First-principles data

1. ordered PbSe0.5Te0.5(100) slab (C2/m), 21.7 Å slab: PBEsol electron affinity χ 3.7 eV
2. Sr2GaAl2Ge (Pmm2), neutral Al vacancy (next to 2 Ga and 1 Ge), 24-atom cell, from the pure elements: MACE-MPA-0 (machine-learned potential) formation energy E_f 1.1 eV
3. Nb2S3Se (P3m1), neutral S vacancy (site 3 of 3), 24-atom cell, from the pure elements: PBE+D3(BJ) formation energy E_f 2.8 eV
4. ordered Al1.5Ga0.5O3 (Cm): r2SCAN unit-cell parameter a 11.95 angstrom, cell length b 2.948 angstrom, lattice parameter c 5.662 angstrom
5. niobium diselenide (NbSe2) (P63/mmc), 2D sheet, 4L: PBE+D3(BJ) work function Φ 5.6 eV; vs measured: NbSe2 (P63/mmc): work function 5.9 eV
6. Hg2ZnTe3, (010) film, about 13 Å thick ({110} on the underlying cubic axes), with Se for the outermost Te: HSE06@PBE ionization energy 5.4 eV
7. InTeI (P21/c), 2D sheet, 2L: HSE06@PBE electron affinity χ 4.4 eV
8. Mg2CdPI2Cl (P4/mmm): PBE (remark: doubtful) mean density of states in a window of roughly ±0.4 eV centred on E_F 0.088 states/eV per atom
9. TiSnSe4(110) slab (Imma), 5.2 Å slab: PBE ionization energy 5.6 eV
10. LiLaCdP2 (Pmmm), Ga incorporated on the Cd sublattice, 16.7% Ga doping: PBEsol mean density of states in a window of roughly ±0.4 eV centred on E_F 0.290 states/eV per atom
11. TaAsBr, sheet: r2SCAN (remark: doubtful) work function Φ 4.1 eV
12. SnGe5N8 (Pm): SevenNet-l3i5 (machine-learned potential) average volume per atom 13 Å^3/atom
13. HfO2 (P42/nmc): HSE06@PBE calculated E_g (direct) 6.531 eV; vs measured: HfO2 (phase not stated): smallest direct gap 5.9 eV
14. InGa4AlN6 (P3m1), neutral In-on-Ga antisite (site 2 of 4), 36-atom cell: PBE calculated largest energy gap near the Fermi level 0.770 eV, calculated electronic gap between occupied and empty levels 0.770 eV
15. ilmenite-type MgSnO3 (R-3), (11-20) surface, 10.7 Å film: CHGNet 0.3.0 (machine-learned potential) specific surface energy 1.2 J m⁻²
16. PdNi5(001) slab (P2/m), 12.2 Å slab: PBEsol magnetization M 0.6 μB per atom
17. Si2CGe (P3m1), P incorporated on the C sublattice (site 3 of 4), substitution level 1/12: PBE unit-cell parameter a 3.512 angstrom, lattice parameter c 23.69 angstrom, mean dopant-site bond length (CN = 4) 2.344 angstrom, change in cell volume per atom 2.863 %
18. CdCl2-type NiI2 (R-3m), sheet, 4 layers: LDA (remark: not the ground state) largest single-site spin moment (m_max) 1.157 μ_B
19. WMoSSe3 (Cm), 2D sheet, 2L: optB88-vdW reciprocal of the direction-averaged inverse hole effective mass 1.310 m0
20. Nb3S3TeSe2, 2D sheet: PET-OMat-S (machine-learned potential) (remark: doubtful: the cell and its end members may not have kept one structure) mixing enthalpy ΔH_mix with respect to NbSSe and NbSTe in the same 2D structure 0.409 meV/atom
21. Sc2InAl3Mg3O12 (Cm): LDA (remark: doubtful: it includes the strain energy of another functional's geometry) enthalpy of formation -3.2 eV atom⁻¹
22. TiVGeSi3(100) slab (C2), 4.1 Å slab: PET-MAD-S 1.6 (machine-learned potential) specific surface energy 1.6 J m⁻²
23. CdO, (001) film, about 12 Å thick, with Fe for the outermost Cd: revPBE work function Φ 3.5 eV
24. ScIn2GaO6 (R3): WC average volume per atom 12 Å^3/atom